Task: estimate the AM05 result for orthorhombic HfPtSi2(100) (Pmn2_1) (thickness t = 6.2 Å).
Answer: work function 4.3 eV

Q: What does PBE give for the (100) surface of Sc5InN6 (C2/m) (4.8 Å film)?
A: The work function is 3.1 eV.

Task: estimate the PBEsol result for a (001) thin film of titanium disilicide (≈8 Å thick, Ti → V substitution at the outermost Ti sites).
Answer: work function 4.1 eV

Q: What does PBEsol give for B2 ScAg(110) (thickness t = 9.6 Å)?
A: The work function is 3.7 eV.

Task: estimate the PBEsol result for orthorhombic ordered Hf0.5Ti0.5Si(010) (Pmc2_1) (thickness t = 5.1 Å).
Answer: work function 4.2 eV

Task: estimate the PW91 result for orthorhombic WGeSi(010) (Cmcm) (thickness t = 4.0 Å).
Answer: work function 4.3 eV

Q: What does PBEsol give for orthorhombic ordered Zr0.5Ti0.5Si2(010) (Amm2) (thickness t = 5.4 Å)?
A: The work function is 4.4 eV.

Task: estimate the r²SCAN result for hexagonal ThRhAl(10-10) (P-62m) (thickness t = 18.4 Å).
Answer: work function 2.8 eV

Task: estimate the PBE result for the (100) surface of W2MoSi6 (Fmmm) (6.8 Å film).
Answer: work function 4.3 eV

Q: What does LDA give for a (100) film of WNb (about 10 Å thick, with Ta for the outermost Nb)?
A: The work function is 4.3 eV.

Task: estimate the PBEsol result for cubic Mo4GaSe8(001) (thickness t = 10.1 Å).
Answer: work function 4.9 eV

Task: estimate the r²SCAN+rVV10 result for rhombohedral CoNi(11-20) (R-3m) (thickness t = 3.7 Å).
Answer: work function 4.4 eV

Q: What does AM05 give for orthorhombic Fe5PtNi4(110) (Pmmm) (thickness t = 8.4 Å)?
A: The work function is 4.8 eV.

Q: What does PBEsol give for the neutral Te_Ga defect in a sheet of gallium(II) telluride (36 atoms per supercell) (remark: doubtful)?
A: The work function is 4.8 eV.

Task: estimate the PBEsol result for a (001) thin film of yttrium antimonide (≈12 Å thick, Y → La substitution at the outermost Y sites).
Answer: work function 3.8 eV

Task: estimate the PBE result for orthorhombic TiNbB2(010) (Amm2) (thickness t = 6.6 Å).
Answer: work function 3.9 eV

Q: What does PBE give for the Br_S defect in a sheet of WSSe (1/12 substitution) (remark: doubtful)?
A: The work function is 3.8 eV.

Task: estimate the r²SCAN result for tetragonal Ti2RuCu(110) (P4/mmm) (thickness t = 6.5 Å).
Answer: work function 4.4 eV

Task: estimate the revPBE result for a (0001) film of Al (about 12 Å thick, with In for the outermost Al).
Answer: work function 3.5 eV

Task: estimate the LDA result for the (110) surface of B2 NiAl (Pm-3m) (10.2 Å film).
Answer: work function 4.9 eV
As measured, the (110) surface of NiAl (Pm-3m) has a work function of 4.81 eV (CsCl structure (B2), (110) face, photoemission low-energy cutoff).

Q: What does r²SCAN give for a free-standing 2D crystal of Ta3Te4S2?
A: The work function is 4.5 eV.

Task: estimate the PBE result for the (001) surface of CoNiSi2 (P21) (13.3 Å film).
Answer: work function 4.7 eV

Q: What does r²SCAN give for trigonal CoNi2(0001) (P-3m1) (thickness t = 12.0 Å)?
A: The work function is 4.7 eV.

Q: What does PBEsol give for cubic nickel(001) (Fm-3m) (thickness t = 6.9 Å)?
A: The work function is 5.0 eV.
As measured, it has a work function of 5.22 eV ((001) face).